Task: estimate the vdW-DF2 result for uranium trisilicide in Pm-3m, No. 221.
Answer: spin contribution to the U magnetic moment 0.00 μB

Q: What does r2SCAN+D3 give for Na2Te in Fm-3m?
A: The atomic volume is 31.2 Å³ per atom.
In experiments on it, the volume is 32.42 Å³/atom (diffraction).

Q: What does r2SCAN+D4 give for manganous bromide in P-3m1, No. 164?
A: The spin contribution to the Mn magnetic moment is 4.50 μB.
Measurements on it find an ordered moment of 5 μB (trigonal, for Mn, 1.35 K).

Task: estimate the r2SCAN0 result for Ba3Bi2TeO9 in P-3c1.
Answer: computed E_gap 4.06 eV

Task: estimate the r2SCAN+D3 result for CuV2S4 in Fd-3m.
Answer: atomic volume 16.8 Å³ per atom

Task: estimate the vdW-DF-cx result for dirubidium carbonate in P2₁/c, No. 14.
Answer: atomic volume 17.8 Å³ per atom
In experiments on it, the volume is 17.98 Å³/atom (diffraction).

Q: What does HSEsol give for half-Heusler CoHfSb in F-43m, No. 216?
A: The bulk modulus K is 168 GPa.

Q: What does DFT (PBEsol) give for Na2O in Fm-3m?
A: The a-axis length is 5.522 Å.
Experimentally, it has a = 5.56 Å (fcc, 298 K).

Task: estimate the DFT (PBE) result for KInSe2 in C2/c.
Answer: a-axis length 11.668 Å, lattice parameter b 11.683 Å, c 15.939 Å and unit cell parameter beta 99.59 degrees

Task: estimate the rev-vdW-DF2 result for AsSeI in P2₁/c, No. 14.
Answer: E_form -0.17 eV per atom

Task: estimate the HSE06 hybrid DFT result for Heusler SnTiNi₂.
Answer: atomic volume 13.9 Å³ per atom
Experiment gives SnTiNi2 (Fm-3m) a volume of 14.11 Å³/atom (diffraction).

Q: What does HSE06 hybrid DFT give for YCsTe₃O₈ in R-3, No. 148?
A: The computed min. direct gap is 4.77 eV.

Task: estimate the DFT (PBE) result for Na2SO3 in P-3.
Answer: atomic volume 13.8 Å³ per atom
When it is measured, the volume is 13.10 Å³/atom (diffraction).

Q: What does r2SCANh give for half-Heusler HfNiSn in F-43m?
A: The bulk modulus K is 142 GPa.

Q: What does r2SCAN+U give for CrF2 in P21/c?
A: The spin contribution to the Cr magnetic moment is 3.12 μB.
Experimentally, it has an ordered moment of 3.6 μB (monoclinic distorted rutile, for Cr, neutron powder diffraction).

Q: What does HSE06+D3 give for rock-salt europium monotelluride in Fm-3m, No. 225?
A: The static relative permittivity is 11.7.
Experimentally, it has a static permittivity of 8.23.